ReB4 (P63/mmc): calculated and measured properties

Lattice constant c
- calculated, r2SCAN+rVV10: 10.78 Å
- calculated, PBE0: 10.77 Å
- calculated, HSE06: 10.77 Å
- calculated, PBE: 10.83 Å
- calculated, BLYP: 10.86 Å
- calculated, vdW-DF3-opt2: 10.82 Å
- calculated, r2SCAN+D3: 10.76 Å
- calculated, r2SCAN+D4: 10.76 Å
- calculated, rVV10: 10.88 Å
- calculated, vdW-DF-cx: 10.82 Å
- calculated, r2SCAN: 10.78 Å
- calculated, revPBE: 10.86 Å
- calculated, vdW-DF2: 10.92 Å
- calculated, LDA: 10.72 Å
- expt.: 10.815 Å (hexagonal, puckered boron layers linked by B2 dumbbells, 300 K, synchrotron powder XRD)

Lattice constant a
- calculated, PBEsol: 2.915 Å
- calculated, HSEsol: 2.901 Å
- calculated, optB86b-vdW: 2.932 Å
- calculated, MS2: 2.91 Å
- calculated, PBE0: 2.912 Å
- calculated, PBE+D3: 2.91 Å
- calculated, rVV10: 2.946 Å
- calculated, LDA: 2.896 Å
- calculated, r2SCAN: 2.927 Å
- calculated, vdW-DF3-opt2: 2.926 Å
- calculated, revPBE: 2.947 Å
- calculated, HSE06: 2.913 Å
- calculated, r2SCAN+D4: 2.921 Å
- calculated, PBE: 2.935 Å
- expt.: 2.93 Å (hexagonal, puckered boron layers linked by B2 dumbbells, 300 K, synchrotron powder XRD)